formula, space group, case, lab value, method, result
Cr₃Mn₄CoF₂₀, "P1̄, No. 2", -, -, r2SCAN+U, average volume per atom 12.9 Å³ per atom
BeCs₂P₂, "Cmc2₁, No. 36", -, -, r2SCAN, crystal density 3.86 g/cm3; energy relative to competing phases 53 meV/atom; atomization energy per atom 2.92 eV atom⁻¹
BeAl2S4, I-42m, species: Li, -, r2SCAN, energy released on reaction with solid lithium 1.70 eV per Li atom; first-stage gravimetric Li uptake capacity 5.4 %
RuCoP, "Pnma, No. 62", -, -, r2SCAN+rVV10, formation energy -0.51 eV atom⁻¹
MnSiB, "Cmcm, No. 63", -, -, PBE, formation energy -0.22 eV atom⁻¹
Sc3Be3Al2B, P-62m, -, -, PBE, formation energy -0.15 eV atom⁻¹
CoNa₄O₄, "Cmcm, No. 63", -, -, r2SCAN, largest atom-resolved magnetic moment 2.99 Bohr magnetons; saturation magnetic polarisation Js 0.00 T; ferromagnetic stabilization energy relative to the lowest competing magnetic order -19 meV per magnetic atom
NH₄Cu₂F₅, "Cc, No. 9", -, -, HSE06, computed minimum direct band gap 4.72 eV; crystal density 3.18 g/cm3
Fe₂O₂Cl, "C2/m, No. 12", -, -, r2SCAN+U, computed minimum direct band gap 1.16 eV
BeLiBO₃, "P6₃/m, No. 176", -, "BeLiBO3 (P-1): volume = 8.54 Å³/atom (293 K, diffraction)", r2SCAN, average volume per atom 8.4 Å³ per atom
La₄Te₃I₂, "P3̄m1, No. 164", -, -, vdW-DF3-opt2, average volume per atom 35.9 Å³ per atom
TlNb(CN)3, P-3m1, -, -, r2SCAN, net magnetization 0.00 μ_B/atom